Computed values

| Formula | Symmetry | observed | Functional | Result |
|---|---|---|---|---|
| rhombohedral Bi2Se3 | R-3m | volume = 28.38 Å³/atom (diffraction) | OFR2 | atomic volume 28.7 Å3/atom |
| B2 ScIr | - | formation enthalpy = -180 kJ/mol (give or take 0.031, by direct synthesis calorimetry) | MACE-MPA-0 (a learned potential that was trained on PBE), at its own relaxed structure and not DFT's | formation enthalpy -1.02 eV atom⁻¹ |
| θ-CuAl<sub>2</sub> | #140 | formation enthalpy = -9.75 kcal/mol (298 K) | HSE06 | formation enthalpy -0.15 eV atom⁻¹ |
| cubic HgIn<sub>2</sub>S<sub>4</sub> | #227 | volume = 22.57 Å³/atom (diffraction) | r²SCAN+D4 | atomic volume 23.1 Å3/atom |